crystal  space group  system  method  remark  theoretical E_g [eV]  experiment
SbScSeTe2  R3m  on the lattice of SbGaSeTe2  PBE+D3(BJ)  -  0.00  -
rock salt NaBr  -  -  HSE06@PBE  -  5.34  band gap 7.1 eV
cubic Cs3Sb  -  +0.8% equibiaxial strain in (110)  GLLB-SC  -  2.32  unstrained Cs3Sb (DO3, Fm-3m): band gap 1.6 eV
Ag2CuSn  P21/m  +1% uniaxial strain along [001]  PBE  -  0.00  -
orthorhombic lanthanum yttrium nitride (LaY3N4)  Cmmm  +2% (001) biaxial strain, out-of-plane dimension fixed  PBEsol  doubtful: the gap is so narrow that the bands may be crossed or inverted  0.11  -
tetragonal Hg2SSe  P-4m2  -  PBE0  doubtful: the run may have ended in a false, metastable or unconverged electronic or spin state  0.00  -
orthorhombic gallium aluminum phosphide (GaAl4P5)  Imm2  -  HSE06@PBE  -  2.28  -
rhombohedral indium gallium aluminum oxide (InGa2AlO6)  R3  -  r2SCAN0  -  5.59  -